When Rb₂PuO₂Cl₄ (#12) is calculated with r2SCAN+rVV10, the me* is 19.00 m₀.
When Rb₂YP₂S₇ (#5) is calculated with r2SCAN+rVV10, the me* is 1.10 m₀.
We ran r2SCAN on RbRh₃S₅ (#12) and found that its me* is 1.60 m₀.
When HgOsBr₆ (#15) is calculated with r2SCAN+rVV10, the me* is 4.30 m₀.
We ran r2SCAN+rVV10 on Li₂TlInTe₄ (#82) and found that its me* is 0.47 m₀.
When Na₃Nd₂SmTe₆ (#12) is calculated with r2SCAN+rVV10, the me* is 0.44 m₀.
We ran r2SCAN on RbCuPdS₅ (#11) and found that its me* is 2.30 m₀.
When BiMn(BO₃)₂ (#2) is calculated with r2SCAN+U, the me* is 2.10 m₀.
We ran r2SCAN+rVV10 on Cs3KW2S8 (P-3m1) and found that its me* is 1.70 m₀.
We ran r2SCAN on Zn₂InGaO₅ (#194) and found that its me* is 0.24 m₀. Measurements on it find an electron mass of 0.2 m_e (Seebeck coefficient against carrier density).
We ran r2SCAN+rVV10 on BaCu₂P₂Se₆ (#2) and found that its me* is 0.56 m₀.
We ran r2SCAN on K3RuH7 (Fmm2) and found that its me* is 0.77 m₀.
We ran r2SCAN on Cu₄Te₅O₁₂Cl₄ (#85) and found that its me* is 42.00 m₀.
When Ba3Sb4O (P21/c) is calculated with r2SCAN+rVV10, the me* is 0.68 m₀.
When K₂GeSe₂S (#2) is calculated with r2SCAN+rVV10, the me* is 1.40 m₀.
We ran r2SCAN on Eu₃B₂S₆ (#15) and found that its me* is 0.59 m₀.
We ran r2SCAN+rVV10 on CdC₆O₄Cl₂·3H₂O (#15) and found that its me* is 5.10 m₀.
When BaHg2F8 (C2) is calculated with r2SCAN, the me* is 34.00 m₀.
When ordered Ba₀.₅Sr₀.₅F₂ (#141) is calculated with r2SCAN, the me* is 0.53 m₀.
We ran r2SCAN+rVV10 on C24H28B2N4Ni (P-1) and found that its me* is 4.10 m₀.
We ran r2SCAN on Ba₂TbRuO₆ (#225) and found that its me* is 0.85 m₀.
When Ca₂PuZrN₄ (#10) is calculated with r2SCAN, the me* is 0.43 m₀.
We ran r2SCAN+rVV10 on CsCaDyBr₆ (#163) and found that its me* is 6.50 m₀.
We ran r2SCAN+rVV10 on SrYMnSe4 (P21/m) and found that its me* is 0.30 m₀.
When AgBiMo₂O₈ (#119) is calculated with r2SCAN, the me* is 1.30 m₀.
We ran r2SCAN+rVV10 on Rb₃AgHg₂Cl₈ (#164) and found that its me* is 0.46 m₀.
We ran r2SCAN on Ca₄MgS₅ (#71) and found that its me* is 0.46 m₀.
We ran r2SCAN on Ir₂(SO₄)₃ (#148) and found that its me* is 4.40 m₀.
When ordered InAs₀.₈₇₅P₀.₁₂₅ (#216) is calculated with r2SCAN+rVV10, the me* is 0.03 m₀.
When NiAsO4·H2O (C2/c) is calculated with r2SCAN+U, the me* is 3.60 m₀.
When LuVO₄ (#63) is calculated with r2SCAN, the me* is 1.40 m₀.
We ran r2SCAN on Ba₂V₂TeO₁₀ (#61) and found that its me* is 6.50 m₀.